Simulation summary

At the Boltzmann equation in the hybrid HSE06, with Ge's mass set to 118.7 level, Ag2ZnGeTe4 (space group I-4) (temperature: 300, mass of: Ge, mass: 118.7) shows a ⟨κl⟩ (300 K, BTE, HSE06, one element assigned a different mass) of 1.63 W/m·K, a lattice thermal conductivity along the most conductive direction at 300 K from the Boltzmann transport equation (HSE06, atomic mass of one element changed) of 1.63 W/m·K, a phonon thermal conductivity κph in the lowest-κ direction at 300 K, from the Boltzmann equation with the HSE06 hybrid functional and a modified mass for one element of 1.62 W/m·K, a ratio of maximum to minimum directional lattice thermal conductivity at 300 K from the Boltzmann transport equation with HSE06 and a modified atomic mass for one element of 1.01, an average isotopically pure lattice thermal conductivity at 300 K (BTE, HSE06, atomic mass of one element changed) of 1.64 W/m·K and a phonon ⟨Γ/ω⟩ at 300 K (HSE06, BTE, modified mass for one element) of 3.44 %.
At the r²SCAN level, Heusler Ni2MnGe (space group Fm-3m) shows a magnetic moment per atom of 1.09 μB per atom.
At the r2SCAN+rVV10 level, Nd5ThSb6 (space group C2/m, monoclinic) shows a crystal density of 7.20 g/cm3, a decomposition energy (negative if stable) of -7 meV per atom and a N(EF) of 0.21 per eV per atom.
According to r2SCAN+rVV10, SrRhBi (space group P2_1/c, monoclinic) has a magnetic moment per atom of 0.00 μB per atom.
According to r²SCAN, TiMn2Ga5 (space group I4/mmm, tetragonal) has a formation energy from the elements of -0.30 eV atom⁻¹.
According to r²SCAN, D019 Ti3Ga (space group P63/mmc) has a V/N of 16.2 Å³/atom. When it is measured, the volume is 16.54 Å³/atom (diffraction).
At the isotropic Eliashberg theory in r2SCAN level, B2 YIn (space group Pm-3m, cubic) shows a Tc (iso. Eliashberg, r2SCAN, incl. any SOC correction) of 0.0 K.
At the r2SCAN+rVV10 level, a (11-20) slab of Rb2S2 (space group P-62m, hexagonal) (remark: may be polar) shows an E_surf of 0.40 J/m2.
At the HSE06 level, In2MoO6 (space group P4_2/mnm, tetragonal) shows a theoretical band gap Eg of 2.40 eV.
At the r²SCAN level, spinel CuCrTiS4 (space group Imma, orthorhombic) shows a V/N of 17.5 Å³/atom.
According to r2SCAN with independent particles and HSE06's gap, at long wavelengths, MgGa2SnN4 (space group I-42m, tetragonal) (gap: HSE06, wavelength: 532, thickness: 500) has a n(0) (IPA) of 2.28 and a Δn(ω→0) in the IPA of 0.011.
According to r²SCAN, ReAl (space group P4/nmm) has a crystal density of 12.58 g/cm3, a decomposition energy (negative if stable) of -27 meV per atom, an E_coh of 5.86 eV atom⁻¹ and a N(EF) of 0.15 per eV per atom.